{"compound": "orthorhombic intermetallic Ti2FeCo2", "space_group": "Immm", "system": "uniaxially strained by -1% along [001]", "method": "PBEsol", "mean atomic volume [Å^3/atom]": 12.7}
{"compound": "trigonal CsCaBiBr6 (cesium calcium bismuth bromide)", "space_group": "P312", "method": "PET-OMAD-S (machine-learned potential)", "mean atomic volume [Å^3/atom]": 41.7}
{"compound": "hexagonal La3MnAlS7 (lanthanum manganese aluminum sulfide)", "space_group": "P63", "system": "spin polarization neglected", "method": "PBEsol", "mean atomic volume [Å^3/atom]": 21.3}
{"compound": "tetragonal intermetallic TaPd", "space_group": "P4/nmm", "method": "r2SCAN", "mean atomic volume [Å^3/atom]": 16.4}
{"compound": "orthorhombic intermetallic Fe5In", "space_group": "Cmmm", "method": "HSE06", "mean atomic volume [Å^3/atom]": 14.0}
{"compound": "trigonal Fe6O (iron oxide)", "space_group": "P-31m", "method": "r2SCAN", "mean atomic volume [Å^3/atom]": 11.6}
{"compound": "KIn3Sb2Te2", "space_group": "P-4m2", "method": "PET-MAD-S 1.6 (machine-learned potential)", "mean atomic volume [Å^3/atom]": 39.5}
{"compound": "tetragonal BaZnSb2 (barium zinc antimonide)", "space_group": "I4/mmm", "method": "PBEsol", "mean atomic volume [Å^3/atom]": 28.9}
{"compound": "tetragonal La3AuN3 (lanthanum gold nitride)", "space_group": "P4/mmm", "system": "uniaxially strained by +2.25% along [100]", "method": "HSE06", "mean atomic volume [Å^3/atom]": 18.5}
{"compound": "trigonal W2Se3Te", "space_group": "P3m1", "method": "rev-vdW-DF2", "mean atomic volume [Å^3/atom]": 21.7}
{"compound": "tetragonal intermetallic Mg5NiIn", "space_group": "P4/mmm", "method": "rSCAN", "mean atomic volume [Å^3/atom]": 20.2}
{"compound": "Ca5Ga4Sn", "space_group": "P4/mmm", "method": "LDA", "mean atomic volume [Å^3/atom]": 23.1}
{"compound": "orthorhombic YIrGe2 (yttrium iridium germanide)", "space_group": "Cmcm", "method": "MACE-MPA-0 (machine-learned potential)", "mean atomic volume [Å^3/atom]": 19.8}
{"compound": "Rb2Pt3S4", "space_group": "Fmmm", "system": "-2% biaxial strain in the (001) plane", "method": "LDA", "mean atomic volume [Å^3/atom]": 22.8, "expt.": "unstrained Rb2Pt3S4 (Fmmm): volume 25.59 Å³/atom (diffraction)"}
{"compound": "tetragonal H4NI", "space_group": "P4/nmm", "method": "rev-vdW-DF2", "mean atomic volume [Å^3/atom]": 13.4}
{"compound": "antiperovskite Ca3SnO", "space_group": "Pm-3m", "method": "PBEsol", "mean atomic volume [Å^3/atom]": 21.8, "expt.": "volume 22.59 Å³/atom (diffraction)"}
{"compound": "tetragonal intermetallic Hf2Co2Au", "space_group": "P4/mbm", "method": "r2SCAN", "mean atomic volume [Å^3/atom]": 15.6}
{"compound": "tetragonal intermetallic V7Rh", "space_group": "I4/mmm", "method": "MACE-MPA-0 (machine-learned potential)", "mean atomic volume [Å^3/atom]": 13.4}
{"compound": "cubic intermetallic TiPdNiGa", "space_group": "F-43m", "method": "PBEsol", "mean atomic volume [Å^3/atom]": 13.6}
{"compound": "Pt7Ni", "space_group": "Fm-3m", "system": "spins alternating (001) planes", "method": "PBEsol", "mean atomic volume [Å^3/atom]": 14.6}
{"compound": "Ba2AgMg4Al3", "space_group": "P-4m2", "method": "HSE06", "mean atomic volume [Å^3/atom]": 27.7}
{"compound": "tetragonal Al2GaP2As", "space_group": "I4mm", "method": "rMS-RPBEl", "mean atomic volume [Å^3/atom]": 17.2}
{"compound": "monoclinic CdZn4S2Te3", "space_group": "Cm", "method": "PET-OMAD-S (machine-learned potential)", "mean atomic volume [Å^3/atom]": 25.3}
{"compound": "orthorhombic BeCd2SSe2", "space_group": "Imm2", "method": "PBEsol", "mean atomic volume [Å^3/atom]": 22.9}
{"compound": "trigonal Sn3Si5C8", "space_group": "P3m1", "method": "r2SCAN+rVV10", "mean atomic volume [Å^3/atom]": 13.1}
{"compound": "tetragonal intermetallic Ni9AlSn2", "space_group": "I4/mmm", "system": "I4/mmm ordering, 67% unlike pairs", "method": "PBEsol", "mean atomic volume [Å^3/atom]": 11.9}
{"compound": "cubic Ca3ZnO (calcium zinc oxide)", "space_group": "Pm-3m", "system": "ε_biax = +1% in the (110) plane", "method": "r2SCAN", "mean atomic volume [Å^3/atom]": 22.5}
{"compound": "tetragonal Rb5AgO2S", "space_group": "P4/mmm", "method": "MACE-MPA-0 (machine-learned potential)", "mean atomic volume [Å^3/atom]": 32.7}
{"compound": "cubic Pb2AlBiO6 (lead aluminum bismuth oxide)", "space_group": "Fm-3m", "method": "r2SCAN", "mean atomic volume [Å^3/atom]": 12.8}
{"compound": "tetragonal Au3AgIn3Sb2 (gold silver indium antimonide)", "space_group": "I-4m2", "system": "ε_biax = -2% in the (110) plane", "method": "PBEsol", "mean atomic volume [Å^3/atom]": 23.2}
{"compound": "RhAl5Ir3", "space_group": "Imm2", "method": "PBEsol", "mean atomic volume [Å^3/atom]": 14.0}
{"compound": "tetragonal intermetallic FeCo3Al2", "space_group": "P4/mmm", "system": "uniaxially strained by +0.5% along [001]", "method": "MACE-MPA-0 (machine-learned potential)", "mean atomic volume [Å^3/atom]": 11.7}